Computed values

Formula; Symmetry; System; Method; Remark; Result; experiment
AlB2N4Sc; Pm; -; G0W0+BSE; -; "binding energy E_bind of the lowest momentum-direct exciton 0.396 eV; refractive index n at 589 nm with electron-hole interaction 2.385"; -
CdIn2Se2Te2; C2; -; PBEsol; doubtful; "average high-frequency dielectric constant 9.461; n∞ (orientational average) 3.076"; -
Au4HfMgZn2; P4/mmm; -; HSE06; -; calculated Eg 0.0 eV; -
B2 FeSi; -; +3% biaxial strain in the (001) plane, other dimensions held; HSE06; -; calculated Eg 0.0 eV; unstrained FeSi (B20 (ε), P213): band gap 0.05 eV
ordered W0.5Mo0.5; Fd-3m; -; PBEsol; -; "D(E) averaged from about 0.2 eV below to about 0.2 eV above EF 0.551 states/eV per atom; isotropically averaged Drude plasma energy 7.685 eV; ρ0λ averaged over transport directions 7.558 10⁻¹⁶ Ω m²; total-energy difference E − E_Cmmm -3.38 meV per atom"; -
Ba2Cu2STe2; C2/m; -; PBEsol; -; calculated Eg 0.8 eV; -
BiTaZn; I4/mmm; -; optB88-vdW; -; calculated Eg 0.0 eV; -
Al5Sn; Cmmm; on the lattice of Al5Ge; r2SCAN; -; electron-phonon resistivity at 300 K 3 μΩ cm; -
O3SiZn; Amm2; -; G0W0+BSE; -; "binding energy E_bind of the lowest momentum-direct exciton 0.803 eV; refractive index n at 589 nm with electron-hole interaction 1.623"; O3SiZn (amorphous): refractive index 1.65 (at 589 nm)
Cs3BS3; P63/m; -; DD-r2SCANH; -; calculated Eg 4.4 eV; -
N2SZr3; P6_3/mmc; -; r2SCAN; -; electron-phonon resistivity at 300 K 49 μΩ cm; -
GaAl2N3; I-4m2; -; LDA; -; calculated minimum direct band gap 3.338 eV; GaAl2N3 (alloy, P63mc): band gap 4.87 eV (film, optical transmittance and reflectance)
rock-salt ZnO; Fm-3m; -; r2SCAN+D3(BJ); -; mean atomic volume 10 Å³/atom; ZnO (P63mc): volume 11.80 Å³/atom (diffraction)
Ca3Zn; Pm-3m; -; PBEsol+D3(BJ); -; calculated Eg 0.0 eV; -
InBiS2; C2/m; -; SevenNet-l3i5 (machine-learned potential); -; B0 50 GPa; -
AgHfPdSi2; I-4m2; -; PET-OMat-S (machine-learned potential); -; lowest q = 0 optical phonon frequency ν_opt (minus sign if imaginary) 70.48 cm-1; -
Ba2BrCIN2; Cm; at 1.5 GPa; PBEsol; -; "lowest q = 0 optical phonon frequency ν_opt (minus sign if imaginary) 58.41 cm-1; average high-frequency dielectric constant 3.817; n∞ (orientational average) 1.954"; -
Li2TlAsI6; R-3; +2% uniaxial strain along [0001], other dimensions held; r2SCAN; -; "mean NN distance 2.969 Å; shortest As–neighbor distance in the first coordination shell 2.888 Å; maximum first-shell As–neighbour separation r_max 2.888 Å"; -
AuTa; P4/nmm; -; PBEsol; -; "D(E) averaged from about 0.2 eV below to about 0.2 eV above EF 0.768 states/eV per atom; modulus of rigidity (Hill average) 25.23 GPa; Hill-averaged Young's modulus 72.66 GPa; isotropic Poisson ratio (VRH) 0.440; longitudinal sound speed in the polycrystalline material 3.590 km/s; polycrystalline transverse sound velocity 1.177 km/s"; -
Li2MgSSe3Sn; P1; -; PBEsol; -; "mh* (harmonic average over directions) 0.548 m₀; modulus of rigidity (Hill average) 12.78 GPa; Hill-averaged Young's modulus 34.00 GPa; isotropic Poisson ratio (VRH) 0.331; longitudinal sound speed in the polycrystalline material 3.740 km/s"; -
MgS4Tl2; R-3m; -; HSE06+D3(BJ); -; mean atomic volume 24 Å³/atom; -
Al8Cu3Hg; Pm-3m; -; PET-OMat-S (machine-learned potential); -; mean atomic volume 17 Å³/atom; -
BaPbSSe; R3m; -; PBEsol; without LO-TO splitting; highest phonon wavenumber at q = 0 (without LO–TO splitting) 195 cm-1; -
Al4As2PSb; I-4; -; r2SCAN; without LO-TO splitting; highest phonon wavenumber at q = 0 (without LO–TO splitting) 393 cm-1; -
CuMg5; P-62m; -; PBEsol; -; "basal-plane resistivity due to electron-phonon scattering at 300 K 7.158 μΩ cm; ρc (phonon-limited, 300 K) 5.148 μΩ cm; electron-phonon coupling constant λ 0.233; electron mean free path (EMFP) at 300 K 21.83 nm"; -
CaLaNiCu; Amm2; -4.5% uniaxial strain along [001], other dimensions held; PBEsol; without LO-TO splitting; highest phonon wavenumber at q = 0 (without LO–TO splitting) 195 cm-1; -
As2CoLaRu; I-4m2; -; HSE06; -; "elastic stiffness constant C33 130.6 GPa; elastic stiffness constant C44 56.94 GPa; isotropic Poisson ratio (VRH) 0.272; longitudinal sound speed in the polycrystalline material 4.990 km/s; polycrystalline transverse sound velocity 2.794 km/s; ΘD (elastic) 353.3 K"; -
Ga2NP; R3m; -3% biaxial strain in the (0001) plane; r2SCAN; -; strain component in the direction normal to (0001) 1.474 %; -
Bi2GeO5; Cmc21; -0.75% biaxial strain in the (100) plane; r2SCAN; -; "lowest q = 0 optical phonon frequency ν_opt (minus sign if imaginary) 55.79 cm-1; average high-frequency dielectric constant 4.861; n∞ (orientational average) 2.205"; -
F6MgTi; Fm-3m; -; PBEsol; doubtful; mh* (harmonic average over directions) 3.101 m₀; -
SrCdO2; P4/mmm; -; HSE06; -; "D_calc 6.411 g/cm^3; mean NN distance 2.453 Å; unit cell dimension a 3.500 Å; lattice parameter c 4.905 Å; average distance from the Cd site to its 6 nearest neighbors 2.468 Å"; -
PdRuF6; R-3; -0.5% biaxial strain in the (0001) plane; r2SCAN; without LO-TO splitting; highest phonon wavenumber at q = 0 (without LO–TO splitting) 579 cm-1; -